Simulation summary

Within HSE06@PBE, BaSeTe in Cc is found to have a calculated bandgap energy of 1.05 eV. NaSbBr2Cl2 in Pm (+3% biaxial strain in the (100) plane, other dimensions held) was studied in r2SCAN+D4, where its calculated bandgap energy equals 1.90 eV. Within HSE06@PBE, defect chalcopyrite HgIn2Te4 is found to have a calculated bandgap energy of 1.14 eV. Experimentally, HgIn2Te4 (I-4) has a band gap of 0.86 eV. B3Ru2 in P6_3/mmc, hexagonal (+2% biaxial strain in the (10-10) plane) was studied in DFT (LDA), where its calculated bandgap energy equals 0.00 eV. orthorhombic PdSe2 in Pbca was studied in AM05, where its calculated bandgap energy equals 0.00 eV. Experimentally, PdSe2 (Pbca) has a band gap of 0.4 eV (orthorhombic, polycrystal, thermal gap, p-type). Mo2S3Se3Ti in P3m1, trigonal was studied in PBE+D3(BJ), where its calculated bandgap energy equals 0.00 eV. Within PBE+D3(BJ), a 2D sheet of Bi3S2Sb3SeTe6 (+1.6% biaxial strain in its plane) is found to have a calculated bandgap energy of 0.78 eV. Within DFT (PBEsol), Pb2SSe in R-3m is found to have a calculated bandgap energy of 0.36 eV. In the lab, PbS0.5Se0.5 (alloy, Fm-3m) shows a band gap of 0.33 eV (300 K). IrO5W in Amm2, orthorhombic was studied in r2SCAN+rVV10, where its calculated bandgap energy equals 0.00 eV. AlGaO3 in R-3, rhombohedral was studied in DFT (PBEsol), where its calculated bandgap energy equals 4.05 eV. Measurements on AlGaO3 (alloy, R-3c) find a band gap of 6.45 eV (film, XPS energy-loss onset). Within HSE06@PBE, Ga4Se3S in P3m1 is found to have a calculated bandgap energy of 1.64 eV. Within LAK, rutile HfO2 in P42/mnm (-1% biaxial strain in the (001) plane) is found to have a calculated bandgap energy of 4.65 eV. Measurements on unstrained HfO2 (monoclinic, P21/c) find a band gap of 5.8 eV. Na5H7Se4O18 in P-1 (+2.4% biaxial strain in the (010) plane, other dimensions held) was studied in HSE06@PBE, where its calculated bandgap energy equals 5.61 eV. marcasite-type ruthenium diantimonide in Pnnm, orthorhombic (+1.5% biaxial strain in the (100) plane) was studied in hybrid DFT (HSE06), where its calculated bandgap energy equals 0.58 eV. Measurements on unstrained RuSb2 (marcasite, Pnnm) find a band gap of 0.29 eV (single crystal, electrical resistivity). Hf2Zr3TiN6 in P3m1 was studied in DFT (PBE), where its calculated bandgap energy equals 0.00 eV. Within rev-vdW-DF2, GeO3Zr in I4/m, tetragonal is found to have a calculated bandgap energy of 1.96 eV. Cu2Pt in C2/m, monoclinic (+3% biaxial strain in the (001) plane) was studied in DFT (PBEsol), where its calculated bandgap energy equals 0.00 eV. Within DFT (PBEsol), NbPSe in Immm, orthorhombic (+1% uniaxial strain along [010]) is found to have a calculated bandgap energy of 0.00 eV. Within rev-vdW-DF2, hcp copper (started as hcp) is found to have a calculated bandgap energy of 0.00 eV. As measured, Cu (Fm-3m) has a band gap of 0 eV (a metal, no gap). Within DFT (PBE), niobium mononitride in I4_1md, tetragonal is found to have a calculated bandgap energy of 0.32 eV. When NbN (Fm-3m) is measured, the band gap is 0 eV (a metal, no gap). Within hybrid DFT (HSE06), lithium orthotantalate in Pmn2_1, orthorhombic (+1% uniaxial strain along [001], other dimensions held) is found to have a calculated bandgap energy of 7.00 eV. Experiment gives unstrained Li3TaO4 (alloy, Fm-3m) a band gap of 4.65 eV. Within LDA (VWN), Ru3Ta in Pm-3m, cubic (+1.5% uniaxial strain along [110], other dimensions held) is found to have a calculated bandgap energy of 0.00 eV. Ga3NP2 in Cc, monoclinic (-2.4% uniaxial strain along [010]) was studied in HSE06@PBE, where its calculated bandgap energy equals 1.82 eV. Within DFT (PBE), AgF6FeK2 in Fm-3m, cubic (-2% uniaxial strain along [111]) (remark: not the ground state) is found to have a calculated bandgap energy of 0.57 eV.